Calculated properties

crystal  symmetry  case  method  average volume per atom [Å³ per atom]  observed
hexagonal lithium barium silver arsenide (LiBa2AgAs2)  P-6m2  -  LDA  25.8  -
cubic hafnium monosilicide  Fm-3m  -  r²SCAN  19.1  HfSi (Pnma): volume 16.97 Å³/atom (diffraction)
orthorhombic ordered Mg0.8Hg0.2Se0.4Te0.6  Imm2  -  AM05  31.3  -
WO3  Pbcn  at 12 GPa  PBEsol  11.7  WO3 (P21/c) at ambient pressure: volume 13.22 Å³/atom (diffraction)
MgZn3S3Se  R3m  -  SOGGA  20.6  -
tetragonal Ca4AsSbO  I4mm  (100) plane strained biaxially by -0.8%  PBEsol+D3  22.9  -
AgTl2AlF6  Fm-3m  -  AM05  15.5  -
Y4Al2O  I4/mmm  -  PBEsol  23.3  -